Calculated properties

Calculations on Ca3Al2As4 (C2/c, monoclinic) with HSE06 hybrid DFT yield a theoretical least direct gap of 1.73 eV. Calculations on Na3ScO2(N3)2 (C2/m, monoclinic) with HSE06 hybrid DFT yield a theoretical least direct gap of 5.18 eV. With HSE06 hybrid DFT, we obtain for sodium tetrafluoroaurate (P4_2/m, tetragonal) a theoretical least direct gap of 4.91 eV. With HSE06 hybrid DFT, we obtain for vacancy-ordered double perovskite cesium hexabromostannate (Fm-3m, cubic) a theoretical least direct gap of 2.36 eV. With HSE06 hybrid DFT, we obtain for hexagonal potassium lithium sulfate a theoretical least direct gap of 7.36 eV. With r2SCAN+rVV10, we obtain for KRuO4 (I41/a) a theoretical least direct gap of 0.38 eV. In the lab, LuPO4 (I41/amd) shows an optical gap of 8.6 eV (host exciton creation energy). With r2SCAN meta-GGA, we obtain for zircon-type lutetium phosphate a theoretical least direct gap of 6.87 eV. Calculations on cubic perovskite rubidium lead fluoride (Pm-3m, cubic) with HSE06 hybrid DFT yield a theoretical least direct gap of 3.96 eV. With HSE06 hybrid DFT, we obtain for Li2MgBr4 (Cmmm) a theoretical least direct gap of 5.85 eV. Calculations on SrMgGe (Pnma, orthorhombic) with HSE06 hybrid DFT yield a theoretical least direct gap of 0.40 eV, a density of 3.95 g/cm³ and an energy above competing phases of 9 meV/atom. Calculations on TlTaOI4 (C2) with HSE06 hybrid DFT yield a theoretical least direct gap of 1.63 eV. Calculations on Ti3Se2S2Cl4 (P2, monoclinic) with HSEsol yield a theoretical least direct gap of 0.87 eV and a density of 3.30 g/cm³. With HSE06 hybrid DFT, we obtain for Ge3Te2Se (Cm) a theoretical least direct gap of 0.94 eV. Calculations on Hg3AsSeBr (P3) with HSE06 hybrid DFT yield a theoretical least direct gap of 2.51 eV. With r2SCAN meta-GGA, we obtain for NaAgO2 (C2/m) a theoretical least direct gap of 1.32 eV. Calculations on thorium oxyfluoride (P-3c1, trigonal) with r2SCAN meta-GGA yield a theoretical least direct gap of 5.58 eV. With HSE06 hybrid DFT, we obtain for NaHF(BF4) (C2, monoclinic) a theoretical least direct gap of 10.00 eV. Calculations on MgHfN2 (I4_1/amd, tetragonal) with HSE06 hybrid DFT yield a theoretical least direct gap of 1.78 eV. With HSE06 hybrid DFT, we obtain for CsCd2PBr2 (P-4m2, tetragonal) a theoretical least direct gap of 2.53 eV. With r2SCAN+U, we obtain for cobalt pyroborate (C2, monoclinic) a theoretical least direct gap of 3.67 eV. Calculations on CsCO2N4 (P-1) with HSE06 hybrid DFT yield a theoretical least direct gap of 2.69 eV. Calculations on KPb5F11 (Amm2, orthorhombic) with HSE06 hybrid DFT yield a theoretical least direct gap of 4.58 eV. With HSE06 hybrid DFT, we obtain for Cs2SiP2 (Ibam, orthorhombic) a theoretical least direct gap of 2.36 eV. Calculations on Cs2Hg2CdTe4 (Ibam, orthorhombic) with HSE06 hybrid DFT yield a theoretical least direct gap of 2.19 eV. As measured, Cs2Te (Pnma) has a band gap of 3.2 eV (p-type). Calculations on cesium telluride (P4_2/mnm, tetragonal) with r2SCAN meta-GGA yield a theoretical least direct gap of 1.61 eV. When Li3Bi (Fm-3m) is measured, the band gap is 0.7 eV (thermal gap) and the density is 5.03 g/cm³ (X-ray density). Calculations on cubic lithium bismuthide with HSEsol yield a theoretical least direct gap of 1.74 eV, a theoretical band gap with spin-orbit coupling of 0.22 eV, a density of 5.24 g/cm³ and an energy above competing phases of -78 meV/atom. Measurements on CuBr (F-43m) find a band gap of 3.08 eV (direct). With HSE06 hybrid DFT, we obtain for copper(I) bromide (I4/m, tetragonal) a theoretical least direct gap of 3.22 eV. With HSE06 hybrid DFT, we obtain for TlCoPt3O8 (R-3m, rhombohedral) a theoretical least direct gap of 3.36 eV. With HSE06+D3, we obtain for NbI2Br3 (Pmmn, orthorhombic) a theoretical least direct gap of 2.39 eV, a density of 4.25 g/cm³ and an energy above competing phases of 78 meV/atom. Calculations on Rb2ZnF4 (Pbam) with r2SCAN+rVV10 yield a theoretical least direct gap of 5.21 eV. Calculations on LiNpO3 (Cmcm, orthorhombic) with r2SCAN meta-GGA yield a theoretical least direct gap of 0.96 eV. With r2SCAN meta-GGA, we obtain for ScFe2Si2 (Pbcm, orthorhombic) a theoretical least direct gap of 0.35 eV.